Calculated properties

Y2MoN2O2 in #187 / MACE-MPA-0 (machine-learned potential) / mean atomic volume 15 Å³/atom
Sn3Si2C in I-4m2 / SevenNet-l3i5 (machine-learned potential) / mean atomic volume 23 Å³/atom
Pb2SeTe in #166 / r2SCAN+rVV10 / mean atomic volume 31 Å³/atom
GaSe in P63/mmc, started as NiAs type / LDA / mean atomic volume 20 Å³/atom; vs measured: GaSe (P-6m2): volume 24.14 Å³/atom (diffraction)
beta-FeB, +2% equibiaxial strain in (001) / PBE / mean atomic volume 8 Å³/atom; vs measured: unstrained FeB (Pnma): volume 8.23 Å³/atom (300 K, diffraction)
YInAlGaO6 in #146, +0.5% equibiaxial strain in (0001) / PET-OMat-S (machine-learned potential) / mean atomic volume 11 Å³/atom
Sr6GaN5 in #193 / r2SCAN+D3(BJ) / mean atomic volume 21 Å³/atom; vs measured: volume 20.85 Å³/atom (173 K, diffraction)
In in #194 / PET-OMat-S (machine-learned potential) / mean atomic volume 28 Å³/atom; vs measured: In (I4/mmm): volume 25.49 Å³/atom (diffraction)
β-tin Si / r2SCAN+rVV10 / mean atomic volume 15 Å³/atom; vs measured: Si (Fd-3m): volume 20.02 Å³/atom (298 K, diffraction)
LaScAl2O6 in #121, at 1.5 GPa / PBE / mean atomic volume 10 Å³/atom
Sn4S5Se3 in #160, [1-100] axis strained uniaxially by -0.75% / PET-OMAD-S (machine-learned potential) / mean atomic volume 24 Å³/atom
FeMo2 in #164, P-3m1 chemical order, 42% hetero-pairs / MS2 / mean atomic volume 14 Å³/atom
B2 NiGa in Pm-3m, -1% biaxial strain in the (110) plane / PBEsol / mean atomic volume 12 Å³/atom; vs measured: unstrained NiGa (Pm-3m): volume 12.09 Å³/atom (diffraction)
Sc3AlIn2N6 in P31m / PET-OMat-S (machine-learned potential) / mean atomic volume 14 Å³/atom
Al4PAs3 in #215 / PET-OMat-S (machine-learned potential) / mean atomic volume 23 Å³/atom
Mn3NiF8 in #10 / SevenNet-l3i5 (machine-learned potential) / mean atomic volume 13 Å³/atom
Hf2PbSi in #31 / PBE / mean atomic volume 21 Å³/atom
NiAl2O4 in #227 / PBEsol / mean atomic volume 9 Å³/atom
tetragonal BaTiO3 in #99 / PBEsol / mean atomic volume 13 Å³/atom; vs measured: volume 12.81 Å³/atom (298 K, diffraction)
ZrGe3O8 in #8 / rigid-ion Morse (force field) / mean atomic volume 11 Å³/atom
TiSiO4 in #5, [001] axis strained uniaxially by +1.5% / r2SCAN / mean atomic volume 18 Å³/atom
TaNb3P4 in #5, +1.5% equibiaxial strain in (001) / PBEsol / mean atomic volume 16 Å³/atom
PbBi2TiO6 in #146 / PBEsol / mean atomic volume 15 Å³/atom
ZnTe in P6422, +2.25% biaxial strain in the (0001) plane / MACE-MPA-0 (machine-learned potential) / mean atomic volume 27 Å³/atom; vs measured: unstrained ZnTe (F-43m): volume 28.08 Å³/atom (diffraction)
CuAu-ordered AlInAs2 in #115, [110] axis strained uniaxially by -0.8% / PET-OMAD-S (machine-learned potential) / mean atomic volume 25 Å³/atom
Ga3AlAs3Sb in #8, [001] axis strained uniaxially by -0.8% / GFN1-xTB (tight binding) / mean atomic volume 24 Å³/atom
La4Y2O9 in #12, at 5 GPa / PBE / mean atomic volume 15 Å³/atom
Sr2TiSnO6 in #123 / AM05 / mean atomic volume 13 Å³/atom
In8Te2Se3S3 in #156 / PBE+D3(BJ) / mean atomic volume 29 Å³/atom
ZrWO2 in #174 / MACE-MPA-0 (machine-learned potential) (remark: doubtful: it relaxed to a cell whose proportions differ from the given one's by over 8%) / mean atomic volume 13 Å³/atom
Ga2CS in #156, +2% equibiaxial strain in (0001) / PBE (remark: doubtful) / mean atomic volume 17 Å³/atom
Zr3Nb2WN6 in #65 / PET-OMat-S (machine-learned potential) / mean atomic volume 11 Å³/atom